{"compound": "cubic Co", "space_group": "No. 225", "system": "uniaxially strained by +0.75% along [111]", "method": "MACE-MPA-0 (machine-learned potential)", "volume per atom [A^3/atom]": 10.9, "observed": "unstrained Co (Fm-3m): volume = 11.13 Å³/atom (diffraction)"}
{"compound": "tetragonal InGe", "space_group": "No. 119", "method": "DFT (LDA)", "mean density of states in a window of roughly ±0.2 eV centred on EF [states/eV per atom]": 0.479, "average vF [10⁵ m/s]": 10.54}
{"compound": "Li4CoF7", "space_group": "F-43m", "system": "-0.75% biaxial strain in the (001) plane", "method": "PET-OMat-S (machine-learned potential)", "volume per atom [A^3/atom]": 12.1}
{"compound": "trigonal Ta2NbCo9", "space_group": "No. 164", "system": "biaxially strained by +1% in the (10-10) plane", "method": "PET-MAD-S 1.6 (machine-learned potential)", "strain-induced change in total energy [meV atom⁻¹]": 3.426, "mean biaxial stress (tension positive) [GPa]": 4.708}
{"compound": "HfMoO4", "space_group": "Pc", "method": "DFT-PBEsol", "heat of formation [eV per atom]": -2.70}
{"compound": "trigonal Zn4S3O", "space_group": "No. 156", "system": "(0001) in-plane biaxial strain of +2%, no out-of-plane cell relaxation", "method": "DFT-PBE", "remark": "doubtful: it includes the strain energy of another functional's geometry", "strain-induced change in total energy [meV atom⁻¹]": -9.390}
{"compound": "W4Se7S", "space_group": "Cm", "method": "PBE+D3(BJ)", "unit-cell parameter a [angstrom]": 26.07, "length of lattice vector b [angstrom]": 3.264, "length of lattice vector c [angstrom]": 5.652, "volumetric mass density [g/cm³]": 9.336, "avg. NN distance rNN [angstrom]": 2.503, "conventional unit-cell parameter β [degrees]": 102.5}
{"compound": "HfZrO4", "space_group": "R-3m", "system": "at 4.5 GPa", "method": "DFT-PBEsol", "directionally averaged hole effective mass (harmonic mean) [mₑ]": 0.701}
{"compound": "tetragonal LuTaO4", "space_group": "No. 115", "method": "AM05", "remark": "doubtful", "effective mass of electrons [mₑ]": 0.65}
{"compound": "rock-salt ZrN", "space_group": "No. 225", "method": "DFT-r2SCAN", "mean density of states in a window of roughly ±0.2 eV centred on EF [states/eV per atom]": 0.324, "average vF [10⁵ m/s]": 10.47, "G_VRH [GPa]": 160.8, "Hill Young's modulus EH [GPa]": 401.0, "single-crystal elastic constant C11 [GPa]": 562.0, "single-crystal elastic constant C12 [GPa]": 114.5, "observed": "shear modulus = 160 GPa, Young's modulus = 510 GPa (fcc), C11 = 471 GPa (295 K, neutron scattering), C12 = 88 GPa (295 K, neutron scattering)"}
{"compound": "cubic ScAs", "space_group": "No. 225", "system": "using the YAs cell parameters", "method": "BLYP", "Poisson's ratio (Voigt–Reuss–Hill average)": 0.159, "longitudinal acoustic velocity (polycrystalline average) [km s⁻¹]": 4.346, "speed of sound (shear waves, polycrystal) [km s⁻¹]": 2.767, "Debye temperature ΘD from the average sound velocity [K]": 306.0}
{"compound": "trigonal Ga3NP2", "space_group": "No. 156", "method": "PET-MAD-S 1.6 (machine-learned potential)", "lowest zone-center optical phonon frequency (negative if imaginary) [cm⁻¹]": 77.10}
{"compound": "rhombohedral Cd2Zn3S4Se", "space_group": "No. 160", "system": "under 1 GPa pressure", "method": "DFT-PBEsol", "directionally averaged hole effective mass (harmonic mean) [mₑ]": 0.303}
{"compound": "trigonal AgSb2AlSe5", "space_group": "No. 156", "method": "r2SCAN+rVV10", "volumetric mass density [g/cm³]": 6.043, "avg. NN distance rNN [angstrom]": 2.715, "unit-cell parameter a [angstrom]": 3.924, "length of lattice vector c [angstrom]": 15.93, "avg. 1NN shell distance (Se site) [angstrom]": 2.815}
{"compound": "orthorhombic Ge2N2O", "space_group": "No. 36", "system": "uniaxially strained by +3% along [010]", "method": "DFT-PBEsol", "volume per atom [A^3/atom]": 14.3, "observed": "unstrained Ge2N2O (Cmc21): volume = 13.68 Å³/atom (diffraction)"}
{"compound": "orthorhombic Fe2PtNi", "space_group": "No. 47", "system": "uniaxially strained by +1.2% along [010]", "method": "DFT-PBEsol", "unit-cell parameter a [angstrom]": 2.601, "length of lattice vector b [angstrom]": 3.660, "length of lattice vector c [angstrom]": 5.126, "volumetric mass density [g/cm³]": 12.44, "avg. NN distance rNN [angstrom]": 2.481, "smallest first-neighbour distance of platinum [angstrom]": 2.563}